DFT results

[HSE06] Tl₂Ba₂O₅ (Ima2, No. 46), -2.4% biaxial strain in the (001) plane: calculated E_g^dir = 0.189 eV, E(ε) − E(0) = 9.449 meV per atom, half-trace of the in-plane stress tensor (compression negative) = -3.687 GPa
[LDA] Cu2InScSe3S (P1), on the lattice of Cu2InAlSe3S: calculated E_g^dir = 1.048 eV
[LAK] CdGaCsBr₆ (P312, No. 149): calculated E_g^dir = 3.255 eV
[HSE06] indium niobate (InNbO₄) (I4₁/a, No. 88), on the lattice of BiNbO4: calculated E_g^dir = 3.726 eV
[HSE06] AgIn₄LaS₈ (R3m, No. 160): calculated E_g^dir = 0.946 eV
[MS-PBEl] AlSrNaF₆ (P312, No. 149): calculated E_g^dir = 7.627 eV
[rev-vdW-DF2] tellurium disulfide (TeS₂) (P3̄m1, No. 164): calculated E_g^dir = 0.307 eV
[HSE06] GaInAg₂Se₄ (I4̄2m, No. 121): calculated E_g^dir = 0.824 eV, harmonic mean of the directional hole effective masses = 0.239 m₀ [experiment: AgGa0.5In0.5Se2 (alloy, I-42d): band gap = 1.4 eV (optical transmission edge)]
[HSE06] Zn₃BeTe₄ (P4̄3m, No. 215), -0.75% biaxial strain in the (111) plane: calculated E_g^dir = 2.759 eV
[evGW0@r2SCAN] InAl5P4As2 (P3m1): calculated E_g^dir = 2.284 eV
[B3PW91] PbCa₃F₈ (Pm3̄m, No. 221): calculated E_g^dir = 7.471 eV
[HSE06+D3(BJ)] InSb₃STe₅ (Pm, No. 6), on the lattice of BiSb3STe5: calculated E_g^dir = 0.720 eV